According to SCAN, galena (lead(II) sulfide) [No. 225] (at 2 gigapascals) has a volume of 25.5 Å³/atom. Experimentally, PbS (Fm-3m) at ambient pressure has a volume of 26.06 Å³/atom (250 K, diffraction).

According to PBE+U, BaPb3V4O12 [No. 148] has a formation energy of -2.27 eV/atom.

According to DFT (LDA), In6N5P [No. 156] has a density of states within about 0.4 eV of the Fermi level of 0.068 states/eV per atom.

According to DFT-PBE, FeCoB2 [No. 119] has a formation energy of -0.38 eV/atom.

At the DFT (LDA) level, Sn2ZrTiO6 [No. 225] shows a volume of 12.6 Å³/atom.

According to DFT-PBE, AgInTe2 (silver indium telluride) [No. 122] has a density of 5.661 g/cm³, a mean distance to the nearest neighbour of 2.823 Å, a lattice constant a of 6.568 Å, a lattice constant c of 13.00 Å and a shortest distance from Ag to another atom of 2.812 Å. As measured, AgInTe2 (I-42d) has a density of 6.12 g/cm³ (chalcopyrite, X-ray) and a = 6.42, c = 12.59 Å (chalcopyrite, 298 K).

At the DFT-PBEsol level, Si2GeN4 [No. 11] ((100) in-plane biaxial strain of +1.2%) shows a hole mass (harmonic mean over directions) of 1.103 m_e, an energy relative to the unstrained cell of 4.144 meV/atom and a mean in-plane stress, positive in tension of 5.079 GPa.

According to PET-OMat-S (machine-learned potential), TbIrSi2 [No. 71] has a lowest optical phonon at the zone centre (negative if imaginary) of 84.94 cm⁻¹.

At the PBE+D3(BJ) level, Heusler LuCu2In [No. 225] shows a formation energy of -0.32 eV/atom.

According to LAK, PbSi2N4 [No. 122] has a mean electron effective mass of 0.28 m_e.

At the DFT-PBEsol level, TaWCo6 [No. 123] shows a formation energy of -0.20 eV/atom.

At the DFT-PBEsol level, LiCuBr2 [No. 31] (lattice parameters set to LiCuCl2 values) shows a static dielectric constant of 10.4.

At the LAK level, NbHfSTe3 [P3m1] shows a density of states within about 0.2 eV of the Fermi level of 0.494 states/eV per atom.

According to DFT-PBEsol, GeSi2 [No. 164] (under uniaxial strain of +2.4% in the [1-100] direction, other dimensions fixed) has a hole mass (harmonic mean over directions) of 0.158 m_e, an energy relative to the unstrained cell of 6.116 meV/atom and a uniaxial stress, positive in tension of 3.928 GPa.

According to DFT-PBE, YScGaN3 [P3m1] has a mean electronic relative permittivity of 9.576 and a long-wavelength refractive index (mean over directions) of 3.094.

At the DFT-r2SCAN level, cubic BaFeO3 [Pm-3m] shows a net magnetic moment of 0.80 μB/atom. Experimentally, BaFeO3 (Pm-3m) has a saturation moment per atom of 0.7 μB (cubic perovskite, powder, in a saturating field, magnetisation).

At the DFT-PBEsol level, ZnInPS [No. 160] shows a hole mass (harmonic mean over directions) of 0.205 m_e, a shear modulus (Hill average) of 31.33 GPa, a Young's modulus (Hill average) of 81.52 GPa, an elastic constant C11 of 116.5 GPa and an elastic constant C12 of 46.36 GPa.

At the DFT (LDA) level, TiSnSe4 [No. 164] ((0001) in-plane biaxial strain of +0.5%) shows a volume of 22.6 Å³/atom.

At the B3LYP level, ScInSe2Te [No. 160] shows a theoretical band gap of 1.20 eV.

According to r2SCAN+rVV10, B13N2 [R-3m] (at 16 GPa) has a theoretical band gap of 0.00 eV.

According to DFT-PBEsol, NiAs-type AlAs [P63/mmc] has a lattice constant a of 3.732 Å, a lattice constant c of 5.968 Å, a density of 4.702 g/cm³ and a mean distance to the nearest neighbour of 2.621 Å. In experiments on AlAs (F-43m), the density is 3.7 g/cm³.

According to DFT-r2SCAN, TaW3Ag [Cm] (+2% uniaxial strain along [001]) has a longest distance from Ag to its first shell of neighbours of 3.245 Å and a mean transverse strain of -0.552 %.

According to MACE-MPA-0+D3(BJ) (machine-learned potential), MgGeN2 (magnesium germanium nitride) [No. 166] has a bulk modulus of 195 GPa.

According to optB88-vdW, InGaSe2 [No. 186] (remark: without LO-TO splitting) has a highest zone-center phonon frequency of 246 cm-1.

At the DFT-PBEsol level, Fe7Mo [No. 187] (at 4 gigapascals) shows a volume of 10.4 Å³/atom.

According to PBE0, tetragonal chalcocite (copper(I) sulfide) (under uniaxial strain of +1% in the [110] direction, other dimensions fixed) has a theoretical smallest direct gap of 2.532 eV. When Cu2S (γ (chalcocite), P21/c) is measured, the smallest direct gap is 1.83 eV (film, 300 K, transmission and reflection).

At the PBE0@PBE level, Rb2LuAgI6 [No. 225] (lattice parameters set to K2LuAgI6 values) shows a theoretical band gap of 3.95 eV.

According to DFT-r2SCAN, fcc iron (remark: not the ground state; doubtful) has a volume of 12.3 Å³/atom. Experimentally, it has a volume of 11.89 Å³/atom (diffraction).

At the PBE+U level, AgTl2CoF6 [No. 12] shows a net magnetic moment of 0.20 μB/atom.

At the r2SCAN+D3(BJ)-ATM level, β-diniobium nitride ((0001) in-plane biaxial strain of -1.2%) shows a theoretical band gap of 0.00 eV. As measured, unstrained Nb2N (hexagonal, P63/mmc) has a band gap of 0 eV (a metal, no gap).

At the GW (G0W0@PBE) level, monoclinic sodium hydroxide shows a theoretical smallest direct gap of 5.867 eV.

At the AM05 level, HfSi5N8 [No. 6] (lattice parameters set to GeSi5N8 values) shows a hole mass (harmonic mean over directions) of 1.093 m_e.